orthorhombic germanium monosulfide [Pnma, #62] by HSE06@PBE -> computed band gap 1.7 eV [expt.: band gap 1.8 eV (orthorhombic)]
CuAl [Pm-3m, #221], under 8 GPa pressure by DFT (r2SCAN) -> computed band gap 0.0 eV [expt.: CuAl (body-centered orthorhombic) at ambient pressure: band gap 0 eV (metallic, no gap)]
beta-Sn3N4 [P63/m] by PBE0 -> computed band gap 2.1 eV [expt.: Sn3N4 (Fd-3m): band gap 1.6 eV (powder, soft X-ray absorption and emission spectroscopy)]
GeAsSe, sheet, in-plane uniaxial ε = +1%, ⊥ shortest lattice translation by HSE06@PBE -> computed band gap 2.5 eV